DFT results

Crystal & Symmetry & Case & Theory & Remark & Maximum zone-center phonon frequency (no LO-TO splitting) [1/cm] & measured \\
\hline
tetragonal Cd$_{2}$SnSiN$_{4}$ & I$\bar{4}$, tetragonal & in the unit cell of Zn$_{2}$SnSiN$_{4}$ & DFT (r2SCAN) & without LO-TO splitting & 964 & - \\
orthorhombic ordered In$_{0.25}$Ga$_{0.25}$Al$_{0.5}$P & Amm2 & - & DFT (r2SCAN) & without LO-TO splitting & 438 & - \\
orthorhombic Pt$_{2}$SeS & Fmmm, orthorhombic & -2.25% axial strain in the [100] direction & DFT (r2SCAN) & without LO-TO splitting & 397 & - \\
orthorhombic strontium zinc oxide & Cmcm, orthorhombic & - & DFT (PBEsol) & without LO-TO splitting & 641 & - \\
NaBa2AgBr6 & R3 & - & DFT (PBEsol) & without LO-TO splitting & 162 & - \\
monoclinic In$_{3}$GaTeS$_{3}$ & Pm, monoclinic & biaxial ε$_{∥}$ = +0.5%, (001) plane & DFT (r2SCAN) & without LO-TO splitting & 336 & - \\
α-PbO2-type germania & Pbcn, orthorhombic & [010]–[100] shear strain: +4.5% & DFT (r2SCAN) & without LO-TO splitting & 830 & unstrained GeO2 (rutile, P42/mnm): highest zone-centre phonon = 870 cm⁻¹ (single crystal, nonpolarized backscattering Raman) \\
TaW5 & Cmmm & at 1.5 GPa & DFT (PBEsol) & without LO-TO splitting & 221 & - \\
Au2AgZn & P4/mmm & - & SOGGA & without LO-TO splitting & 187 & - \\
Ni2AgIn & P4/mmm & - & hybrid DFT (HSE06) & without LO-TO splitting & 220 & - \\
trigonal Zr$_{4}$In$_{2}$BC & P$\bar{3}$m1, trigonal & - & DFT (PBEsol) & without LO-TO splitting & 561 & - \\
Sr2GeS4 & P21/m & - & DFT (r2SCAN) & without LO-TO splitting & 415 & - \\